{"compound": "hcp Ar", "space_group": "P63/mmc", "method": "r2SCAN", "theoretical band-gap energy [eV]": 9.51, "experiment": "Ar (solid): band gap = 14.2 eV (direct)"}
{"compound": "Mn2CoPt9 intermetallic", "space_group": "P-3m1", "method": "LDA", "remark": "not the ground state", "total magnetic moment per atom [μ_B/atom]": 0.92}
{"compound": "ilmenite-type CoTiO3", "method": "r2SCAN+rVV10", "largest local magnetic moment (spin contribution) [μ_B]": 2.599, "experiment": "ordered moment = 3.08 μB (for Co, at 1.5 K, by neutron diffraction, on a powder)"}
{"compound": "iridium nickel germanide (IrNiGe4)", "space_group": "P4/mmm", "method": "MACE-MPA-0 (machine-learned potential)", "V/N [Å^3/atom]": 16.8}
{"compound": "Sr2SeS", "space_group": "P4/mmm", "method": "HSEsol", "remark": "doubtful: it includes the strain energy of another functional's geometry", "mixing energy relative to SrS and SrSe in the Fm-3m structure [meV per atom]": 14.38}
{"compound": "As1 B3 In1 N3", "space_group": "R3m", "method": "PET-OMAD-S (machine-learned potential)", "remark": "doubtful: the cell is unstable against strain in DFT", "C11 [GPa]": 18.27, "C12 [GPa]": 367.3, "C13 [GPa]": 96.51, "C33 [GPa]": 457.2, "C44 [GPa]": 51.40}
{"compound": "SrMgO2", "space_group": "P3121", "system": "on the lattice of BaMgO2", "method": "PBEsol", "remark": "without LO-TO splitting", "highest phonon wavenumber at q = 0 (without LO–TO splitting) [cm⁻¹]": 557}
{"compound": "ScHfSnN", "space_group": "P-3m1", "method": "PBEsol", "lowest ω_opt(Γ) (< 0 if imaginary) [cm⁻¹]": 64.69, "phonon-limited basal-plane resistivity at 300 K [μΩ·cm]": 12.97, "300 K lattice-scattering resistivity along c [μΩ·cm]": 40.25, "electron-phonon coupling strength λ": 0.275, "electronic mean free path at T = 300 K [nm]": 10.12}